GGA-PBEsol gives rhombohedral NiFe in R-3m, #166 (under biaxial strain of +0.5% in the (0001) plane) (remark: doubtful) an energy relative to the unstrained cell of 0.613 meV/atom.

GGA-PBE gives monoclinic Bi$_2$TiWO$_8$ in C2, #5 (uniaxial strain ε = +2.4% along [010]) a volume of 13.5 Å³/atom.

PBE0@PBE gives monoclinic SnPtS$_4$ in P2/m, #10 (+1% biaxial strain parallel to (100), zero out-of-plane strain) a calculated band gap of 1.90 eV.

GGA-PBE predicts that monoclinic Pb$_2$Ge$_2$C in Cm, #8 (cell parameters taken from Sn$_2$Ge$_2$C) (remark: doubtful) has a density of states within about 0.2 eV of the Fermi level of 0.315 states/eV per atom.

GGA-PBE predicts that cubic germanium carbide in Fm-3m, #225 (cell parameters taken from SiC) has a density of states within about 0.2 eV of the Fermi level of 0.256 states/eV per atom, a mean Fermi velocity of 6.620 10⁵ m/s, a shear modulus (Hill average) of 247.8 GPa, a Young's modulus (Hill average) of 623.1 GPa, an elastic constant C11 of 752.4 GPa and an elastic constant C12 of 264.7 GPa.

GGA-PBE predicts that NaAgSc2Te4 in P4/mmm has a density of 5.651 g/cm³, a mean distance to the nearest neighbour of 2.972 Å, a lattice constant a of 6.012 Å, a lattice constant c of 5.943 Å and a mean distance from the Ag site to its 6 nearest neighbours of 2.995 Å.

GGA-PBEsol gives trigonal HgBeS$_2$ in P3m1, #156 a volume of 19.2 Å³/atom.

MACE-MPA-0 (machine-learned potential) gives orthorhombic HfZrS$_3$O in Imma, #74 (ordered Imm2 structure with 36% unlike-atom pairs) a highest zone-centre vibration of the computed cell of 459.6 cm⁻¹ and an energy relative to the Amm2 order of 62.14 meV/atom.

WC predicts that K2HF in P4/mmm has a hole mass (harmonic mean over directions) of 1.180 m_e.

GGA-PBE predicts that TaAs in I41md (+1% biaxial strain in the (001) plane, other dimensions held) has an energy relative to the unstrained cell of 4.650 meV/atom and a mean in-plane stress, positive in tension of 4.128 GPa.

r²SCAN gives LuPdIn in P-62m (+1% biaxial strain in the (0001) plane) a lattice constant a of 7.703 Å, a lattice constant c of 3.670 Å, a density of 10.47 g/cm³, a mean distance to the nearest neighbour of 2.847 Å, a shortest distance from In to its first shell of neighbours of 2.738 Å and a longest distance from In to its first shell of neighbours of 2.873 Å. Measurements on unstrained LuPdIn (P-62m) find a = 7.62, c = 3.692 Å (room-temperature powder XRD).

GGA-PBEsol predicts that cubic BaSrFeBiO$_6$ in F-43m, #216 (under biaxial strain of +2.4% in the (001) plane) (remark: not the ground state) has a magnetic moment of 0.30 μB/atom.

r²SCAN predicts that rhombohedral Ge$_2$Si$_3$C$_3$Sn$_2$ in R3m, #160 has a density of states within about 0.2 eV of the Fermi level of 0.142 states/eV per atom.

GGA-PBEsol predicts that tetragonal Cu$_3$Ni in I4/mmm, #139 (uniaxial strain ε = -2% along [100]) (remark: doubtful: the average over energy may be far from the value at the Fermi level itself, and can even change the other way) has a density of states within about 0.2 eV of the Fermi level of 0.467 states/eV per atom.

PBEsol+D3 predicts that trigonal ordered ZnSe$_{0.5}$Te$_{0.5}$ in P3m1, #156 has a volume of 24.3 Å³/atom.

GGA-PBE gives SnSi3O8 in Pmm2 (+2% uniaxial strain along [001], other dimensions held) an electron effective mass of 0.31 m_e.

GGA-PBE predicts that TaVC2 in P-6m2 has a density of 10.45 g/cm³, a mean distance to the nearest neighbour of 2.141 Å, a lattice constant a of 3.041 Å, a lattice constant c of 5.078 Å and a mean distance from the V site to its 6 nearest neighbours of 2.115 Å.

WC gives orthorhombic Mg$_3$ZnS$_3$Se in Pmm2, #25 (-3% biaxial strain parallel to (001), zero out-of-plane strain) an electron effective mass of 0.22 m_e.

GGA-PBEsol gives tetragonal TlNa$_2$AgO$_2$ in I4mm, #107 a density of 6.252 g/cm³, a mean distance to the nearest neighbour of 2.150 Å, a lattice constant a of 4.494 Å, a lattice constant c of 10.26 Å and a mean distance from the Tl site to its first shell of neighbours of 2.376 Å.

HSE gives rhombohedral PbSnTe$_2$ in R-3m, #166 a calculated band gap of 0.76 eV.

GGA-PBE gives cubic double perovskite barium magnesium tungstate (uniaxial strain ε = -4.5% along [001]) a density of 7.149 g/cm³, a mean distance to the nearest neighbour of 2.127 Å, a shortest distance from O to its first shell of neighbours of 1.915 Å, a longest distance from O to its first shell of neighbours of 2.192 Å and a mean transverse strain of 1.522 %.

PET-OMat-S (machine-learned potential) predicts that trigonal Sr$_2$H$_3$I in P-3m1, #164 (uniaxial strain ε = +2% along [1-100]) has a volume of 20.3 Å³/atom.

GGA-PBE gives Zr4Al2CN in P-3m1 a volume of 16.9 Å³/atom.

r²SCAN predicts that trigonal Ga$_3$P$_2$Sb in P3m1, #156 (-3% biaxial strain parallel to (0001), zero out-of-plane strain) has a mean distance to the nearest neighbour of 2.367 Å, a shortest distance from Ga to its first shell of neighbours of 2.319 Å and a longest distance from Ga to its first shell of neighbours of 2.609 Å.

GGA-PBE predicts that Hf2ZrSn3N8 in P1 (remark: doubtful) has a hole mass (harmonic mean over directions) of 2.803 m_e.

GGA-PBEsol gives trigonal Ga$_4$PAs$_2$Sb in P3m1, #156 an elastic constant C44 of 31.79 GPa, a Poisson's ratio (Hill average) of 0.259, a Vickers hardness (empirical estimate) of 5.693 GPa, a longitudinal speed of sound in a polycrystal of 4.742 km/s, a transverse speed of sound in a polycrystal of 2.705 km/s and an elastic Debye temperature of 312.8 K.

r²SCAN gives cubic perovskite lithium tantalate (remark: doubtful) an electron effective mass of 0.42 m_e.

rev-vdW-DF2 gives trigonal Mn$_2$Sb$_2$Te$_5$ in P-3m1, #164 (ferromagnetically ordered) a density of states within about 0.2 eV of the Fermi level of 0.278 states/eV per atom, a spin polarisation near the Fermi level of 12.85 % and a largest spin moment on one atom of 4.128 μB.

GGA-PBE gives NiGaAs in F-43m a bulk modulus of 106 GPa.

BLYP gives rhombohedral RbBiO$_2$ in R-3m, #166 a calculated band gap of 0.88 eV.

GW (G0W0 from PBEsol) predicts that trigonal ordered Cd$_{0.5}$Mg$_{0.5}$Te in P3m1, #156 (under biaxial strain of +1.6% in the (0001) plane) has a calculated band gap of 2.06 eV.

GGA-PBEsol gives hexagonal AuAg$_2$Bi in P-6m2, #187 a density of 12.63 g/cm³, a mean distance to the nearest neighbour of 2.874 Å, a lattice constant a of 3.203 Å, a lattice constant c of 9.199 Å and a mean distance from the Bi site to its 12 nearest neighbours of 3.158 Å.